HSE12s run on Pd3O4 (Cmmm, #65) finished: calculated electronic band gap = 0.00 eV
vdW-DF3-opt2 run on HfZrSSe2Te (P1, #1) finished: calculated electronic band gap = 0.00 eV
GGA-PBEsol run on BaAg2SiS2Te2 (C2), +0.8% biaxial strain in the (001) plane finished: elastic strain energy = 0.413 meV atom⁻¹, direction-averaged in-plane stress σip (positive for tension) = 0.313 GPa
r²SCAN run on MgAl2SeSTe2 (P1, #1) (remark: without LO-TO splitting) finished: highest phonon wavenumber at q = 0 (without LO–TO splitting) = 404 cm⁻¹
r²SCAN run on MgScCuPt (P4mm, #99) (remark: doubtful) finished: mean Fermi velocity ⟨vF⟩ = 5.986 10⁵ m/s
rVV10 run on GeAs2S4 (R-3m) (remark: without LO-TO splitting) finished: highest phonon wavenumber at q = 0 (without LO–TO splitting) = 299 cm⁻¹
PET-OMAD-S (machine-learned potential) run on SrAs2Se3S (P1) finished: formation energy = -0.63 eV/atom
AM05 run on Fe6Al3VSi2 (Cmmm, #65), +1.6% [001] uniaxial strain, lateral dimensions fixed finished: electronic density of states near the Fermi level (within about 0.4 eV) = 0.778 states/eV per atom
PET-MAD-S 1.6 (machine-learned potential) run on YRhC2 (Amm2, #38), under uniaxial strain of -1% in the [010] direction finished: minimum optical phonon frequency ω_min at the Γ point (imaginary modes negative) = 168.0 cm⁻¹
GGA-PBEsol run on In6P4SbAs (Cm), +3% biaxial strain in the (010) plane, other dimensions held finished: minimum optical phonon frequency ω_min at the Γ point (imaginary modes negative) = 37.17 cm⁻¹
HSEsol+SOC run on Ni3Sn (P63/mmc) finished: calculated electronic band gap = 0.00 eV; vs expt.: band gap = 0 eV (a metal, no gap)
GGA-PBEsol run on Hf2Cu3Ga (R-3m, #166) finished: polycrystalline transverse sound velocity = 2.429 km/s, Debye temperature derived from elastic moduli = 328.9 K